Simulation summary

Crystal  Symmetry  System  Functional  Remark  Result  observed
SnB<sub>2</sub>O<sub>3</sub>F<sub>2</sub>  P31m  -  DFT-PBEsol  -  directionally averaged hole effective mass (harmonic mean) 1.487 m0; isotropic shear modulus μ (Hill approximation) 48.10 GPa; isotropic Young's modulus in the Voigt–Reuss–Hill (VRH) scheme 115.6 GPa; single-crystal elastic constant C11 229.8 GPa; single-crystal elastic constant C12 62.32 GPa  -
Bi4Ge3O12  I4/mmm  -  vdW-DF3-opt1  -  calculated band-gap energy 0.82 eV  Bi4Ge3O12 (eulytite, I-43d): band gap 4.1 eV (298 K, approximate)
Cu<sub>2</sub>Co<sub>2</sub>TeO<sub>6</sub>  C2/m  -  DFT (r2SCAN)  -  E<sub>f</sub> -0.81 eV atom⁻¹  -
In3As2Sb  P-3m1  -  DFT (r2SCAN)  -  mean atomic volume 24.7 Å³ per atom  -
Ti<sub>4</sub>FeCu<sub>3</sub>  P4/mmm  -  optB88-vdW  -  calculated band-gap energy 0.00 eV  -
ZrSe<sub>2</sub>O<sub>6</sub>  P-3m1  under biaxial strain of -3% in the (0001) plane  rev-vdW-DF2  -  directionally averaged hole effective mass (harmonic mean) 1.855 m0; strain energy 16.26 meV atom⁻¹; average in-plane stress (σ<sub>xx</sub> + σ<sub>yy</sub>)/2 (tensile > 0) -5.319 GPa  -
C<sub>10</sub>H<sub>16</sub>O<sub>5</sub>  P1  2 GPa  r²SCAN+D3(BJ)  -  mean atomic volume 7.3 Å³ per atom  C10H16O5 (P1) at ambient pressure: volume 8.60 Å³/atom (200 K, diffraction)
FeNi<sub>2</sub>Ag  P4/mmm  -  SevenNet-0 (machine-learned potential)  doubtful: it relaxed to a cell whose proportions differ from the given one's by over 8%  bulk modulus B<sub>0</sub> 96 GPa  -
Mn<sub>3</sub>Sn<sub>2</sub>  Pnma  -  DFT-PBEsol  -  magnetization M 1.32 μ_B/atom  -
BaPd<sub>2</sub>AsSb  I4/mmm  [001], [110] shear strain component = +2.25%  SG4  -  calculated band-gap energy 0.00 eV  -
Ni3SbI3  Pm  on the lattice of Zn3SbI3  PBEsol+SOC  -  magnetization M 0.24 μ_B/atom  -
SbAlPAs  R3m  -  HSEsol  -  density of states N(E) averaged over approximately E<sub>F</sub> ± 0.2 eV 0.250 states/eV per atom; average v<sub>F</sub> 12.25 10⁵ m/s  -
Ce2CuRuSi2  P-4m2  -0.75% biaxial strain in the (001) plane  DFT (r2SCAN)  -  density of states N(E) averaged over approximately E<sub>F</sub> ± 0.2 eV 1.310 states/eV per atom; spin polarization near the Fermi level 49.66 %; highest spin magnetic moment among all atomic sites 0.947 Bohr magnetons  -
TiV<sub>4</sub>W  F-43m  -  DFT-PBEsol  without LO-TO splitting  highest optical phonon frequency at Γ 401 cm^-1  -
CsBrF<sub>2</sub>  P6<sub>3</sub>/mmc  -  BLYP  -  mean atomic volume 33.5 Å³ per atom  -
AgCo<sub>4</sub>Ni<sub>3</sub>  P3m1  -  DFT (r2SCAN)  -  bulk modulus B<sub>0</sub> 189 GPa  -
NiW  Pm-3m  -  DFT-PBEsol  without LO-TO splitting  highest optical phonon frequency at Γ 72 cm^-1  -
Tl<sub>2</sub>PBi  I-42d  -  DFT-PBEsol  -  mean atomic volume 32.8 Å³ per atom  -
KHgF3  Pm-3m  -  DFT-PBEsol  -  mass per unit volume 5.319 g/cm³; mean nearest-neighbour (NN) spacing 2.450 Å; length of lattice vector a 4.525 Å; average distance from the Hg site to its 6 nearest neighbors 2.262 Å  -
B<sub>13</sub>O<sub>2</sub>  R-3m  -  DFT (r2SCAN)  -  mean atomic volume 7.4 Å³ per atom  -
ordered Zr<sub>0.25</sub>Ti<sub>0.75</sub>S<sub>2</sub>  R-3m  -  r²SCAN+D3(BJ)  -  average electron effective mass 0.54 m0  -
NaCuH<sub>2</sub>S<sub>2</sub>  Pm  -  DFT-PBEsol  -  mean atomic volume 15.6 Å³ per atom  -
PdSe<sub>2</sub>  P6<sub>3</sub>/mmc  -  PET-OMAD-S (machine-learned potential)  doubtful: it includes the strain energy of another functional's geometry  E<sub>f</sub> -0.02 eV atom⁻¹  -
Li2CdSiTe4  I-42m  -  DFT-PBEsol  without LO-TO splitting  highest optical phonon frequency at Γ 378 cm^-1  -
Hf<sub>4</sub>BP<sub>3</sub>  Pm-3m  1.5 GPa  HSE12s  -  density of states N(E) averaged over approximately E<sub>F</sub> ± 0.2 eV 0.233 states/eV per atom  -
HfPtAu<sub>7</sub>  Imm2  -  SG4  -  mean atomic volume 17.0 Å³ per atom  -
Pd<sub>2</sub>Ni  P-3m1  -  PET-OMat-S (machine-learned potential)  -  E<sub>f</sub> 0.02 eV atom⁻¹  -
full-Heusler FeCo<sub>2</sub>Ge  -  -  WC  -  density of states N(E) averaged over approximately E<sub>F</sub> ± 0.2 eV 1.194 states/eV per atom; average v<sub>F</sub> 2.081 10⁵ m/s; spin polarization near the Fermi level -67.57 %; highest spin magnetic moment among all atomic sites 2.698 Bohr magnetons  -
VSiC<sub>2</sub>  P3m1  uniaxial strain ∥ [11-20]: +0.5%  DFT-PBEsol  -  mean atomic volume 10.8 Å³ per atom  -
GdAgAl<sub>4</sub>Ge<sub>2</sub>  R-3m  -  hybrid DFT (HSE06)  -  magnetization M 0.89 μ_B/atom  -
MgMn<sub>3</sub>SSe<sub>3</sub>  P3m1  cell parameters taken from MgZn<sub>3</sub>SSe<sub>3</sub>  DFT-PBEsol  -  magnetization M 1.83 μ_B/atom  -
PbSi6C3  R3m  -  rev-vdW-DF2  -  mean atomic volume 15.0 Å³ per atom  -